When (C7H13N)(CBr4) (R3m, no. 160) is calculated with r2SCAN+D4, the enthalpy of formation is -0.05 eV/atom.

We ran r²SCAN on GaVOs2 (Fm-3m, no. 225) and found that its ρ is 15.29 g/cm^3, its energy relative to the most stable decomposition products is -31 meV per atom, its cohesive energy is 6.25 eV/atom and its electronic density of states at the Fermi level N(E_F) is 0.17 per eV per atom.

When Ir2Te3 (Pbcn, no. 60) is calculated with r2SCAN+rVV10, the magnetic moment is 0.00 μB per atom.

We ran G0W0@r2SCAN on Ra2SrTeO6 (Fm-3m) (start: r²SCAN) and found that its smallest vertical quasi-particle gap at the G₀W₀ level with an r²SCAN reference is 5.65 eV and its r2SCAN-based G0W0 direct–fundamental gap difference is 0.01 eV.

When YOCl (yttrium oxychloride) (R-3m, no. 166) is calculated with HSE, the computed minimum direct energy gap is 6.29 eV.

When BeB2O4 (Cc) (no spin) is calculated with r²SCAN, the ρ is 3.16 g/cm^3 and the cohesive energy is 6.58 eV/atom.

When Fe2GeO5 (P1, no. 1) (element: Fe) is calculated with PBEsol+U+V (U and V by linear response), the fundamental gap from Hubbard-corrected PBEsol (PBEsol+U+V) is 2.53 eV.

When Tl8Rb2S5 (P1, no. 1) is calculated with GGA-PBEsol, the average volume per atom is 29.7 A^3/atom.

We ran HSE on AgPS3 (C2/m, no. 12) and found that its computed E_g is 2.35 eV.

We ran r2SCAN+rVV10 on LiAuF6 (lithium hexafluoroaurate) (R-3, no. 148) and found that its compression modulus is 33 GPa.

When WTa3Te2 (P4mm, no. 99) is calculated with r2SCAN+rVV10, the ρ is 12.88 g/cm^3, the energy relative to the most stable decomposition products is 97 meV per atom, the cohesive energy is 6.58 eV/atom and the electronic density of states at the Fermi level N(E_F) is 0.80 per eV per atom.

We ran r²SCAN on Mn4Co4BP3 (Pm) and found that its ρ is 7.11 g/cm^3, its energy relative to the most stable decomposition products is 28 meV per atom, its cohesive energy is 4.56 eV/atom and its electronic density of states at the Fermi level N(E_F) is 0.39 per eV per atom.

We ran r2SCAN+U+rVV10 on MoFeCl6 (P-62m, no. 189) and found that its average volume per atom is 24.8 A^3/atom.

When 6H-lead iodide is calculated with G0W0@r2SCAN (with r2SCAN's spin-orbit coupling added), the computed min. direct gap (G0W0, incl. SOC) is 2.61 eV and the computed ΔE_g (direct minus fundamental, SOC-corrected G0W0) is 0.00 eV.

When Ta (tantalum) (Pm-3n, no. 223) (NM calculation) is calculated with GGA-PBE, the computed E_g is 0.00 eV. Experiment gives Ta (Im-3m) a band gap of 0 eV (a metal, no gap).

When ZrP (Fm-3m) is calculated with r²SCAN, the ρ is 5.48 g/cm^3, the cohesive energy is 6.05 eV/atom and the electronic density of states at the Fermi level N(E_F) is 0.454 per eV per atom. Experimentally, it has a density of 5.43 g/cm³ (α, X-ray).

We ran an optimally tuned hybrid with spin-orbit coupling on YAlTeO6 (P312) and found that its computed E_g is 6.85 eV.

When GaLuO3 (R3c, no. 161) is calculated with HSE, the magnetic moment is 0.00 μB per atom.

We ran r2SCAN+U on Mg7Fe3O10 (P-1) and found that its enthalpy of formation is -2.56 eV/atom.

When Th2CN4 (P-3m1, no. 164) is calculated with r2SCANh, the magnetic moment is 0.00 μB per atom.

When Be3O2F2 (Cmc21, no. 36) is calculated with r²SCAN, the ρ is 2.80 g/cm^3, the energy relative to the most stable decomposition products is 33 meV per atom and the cohesive energy is 5.86 eV/atom.

We ran HSEsol on Pd3Cs2Se5 (P-6m2, no. 187) and found that its computed minimum direct energy gap is 1.31 eV, its ρ is 5.51 g/cm^3 and its energy relative to the most stable decomposition products is 75 meV per atom.

When ZnPtRhMn (P4mm, no. 99) (temperature: 1200) is calculated with PET-OMat, by classical dynamics at 300 K, the coefficient of linear thermal expansion (CLTE) at room temperature from MD simulations using a universal machine-learning potential is 12.8 ×10⁻⁶ K⁻¹.

We ran r²SCAN on Rh6MgAs4 (P-6m2, no. 187) and found that its compression modulus is 191 GPa.